DFT results

Cd2ZnS2Se (space group Imm2), ε_[010] = -2.4%, uniaxial by GLLB-SC → theoretical VBM–CBM gap 2.26 eV
Ga3TeS2, 2D slab, uniaxial strain of +1.5% in the sheet plane, transverse to the shortest primitive vector by HSE06@PBE → theoretical VBM–CBM gap 2.26 eV
rock-salt germanium carbide by PBEsol+D3(BJ) → theoretical VBM–CBM gap 0.00 eV
intermetallic LiAg2Al (space group P4/mmm), (001) in-plane biaxial strain of +1.5%, no out-of-plane cell relaxation by PBE+SOC → theoretical VBM–CBM gap 0.00 eV
vanadium(III) chloride (space group R-3), (0001) biaxial strain, ε = +1% by rVV10 (remark: not the ground state) → theoretical VBM–CBM gap 0.00 eV; vs measured: VCl3 (R-3): band gap 2.08 eV (film, 1 layer, 4.3 K, scanning tunnelling spectroscopy)
indium fluoride (space group R-3c) by GW (G₀W₀@PBE) → theoretical VBM–CBM gap 7.45 eV; vs measured: band gap 8.2 eV
cadmium telluride (space group P6_222) by PBE0@PBE → theoretical VBM–CBM gap 1.49 eV; vs measured: CdTe (zincblende, F-43m): band gap 1.43 eV (298 K)
TiSiC2 (space group P3m1) by HSE03 → theoretical VBM–CBM gap 1.53 eV
CsF, sheet by HSE06 → theoretical VBM–CBM gap 5.65 eV
sinoite (disilicon dinitride oxide), (010) biaxial strain, ε = -1.2% by HSE06@PBE → theoretical VBM–CBM gap 6.72 eV
tin lead germanide (SnPb2Ge3) (space group I-4m2), ε_[100] = +4.5%, uniaxial by PBEsol → theoretical VBM–CBM gap 0.00 eV
TaNbP2 (space group Pc), -0.75% biaxial strain in the (001) plane by r2SCAN (remark: doubtful: so small a gap may close between the k-points) → theoretical VBM–CBM gap 0.02 eV
titanium orthosilicate (space group Cmmm) by GW (G₀W₀@PBE) → theoretical VBM–CBM gap 2.87 eV
GeSi3C3Sn (space group Pmm2), uniaxially strained by +3% along [100], zero transverse strain by TPSS → theoretical VBM–CBM gap 0.00 eV
AlB3N4 (space group P-6m2) by PBE+D3(BJ) → theoretical VBM–CBM gap 2.37 eV
GaAl6N7 (space group R3m), +1.5% biaxial strain in the (0001) plane by LDA → theoretical VBM–CBM gap 2.88 eV
intermetallic NbW2Al6 (space group C222) by PBE → theoretical VBM–CBM gap 0.00 eV
calcium lead fluoride (CaPbF4) (space group R-3m) by PBEsol → theoretical VBM–CBM gap 4.48 eV
As2STe2 (space group R3m) by HSE06@PBE → theoretical VBM–CBM gap 0.46 eV
hafnium zirconium titanium telluride (HfZrTiTe6) (space group P3m1), (0001) biaxial strain, ε = -1.5% by LDA → theoretical VBM–CBM gap 0.00 eV
Sr2TiN2Br2 (space group I4/mmm) by GW (G₀W₀@PBE) → theoretical VBM–CBM gap 0.95 eV
LiCa2LaTi4O12 (space group I4/mmm), 4 GPa by HSE06 → theoretical VBM–CBM gap 3.48 eV
tantalum tungsten molybdenum sulfide (TaW2MoS8) (space group Pmm2), ε_[100] = -1%, uniaxial by GFN1-xTB (tight binding) → theoretical VBM–CBM gap 0.00 eV
hafnium molybdenum silicide (HfMoSi) (space group F-43m), lattice fixed to that of HfCoSi by PBE → theoretical VBM–CBM gap 0.00 eV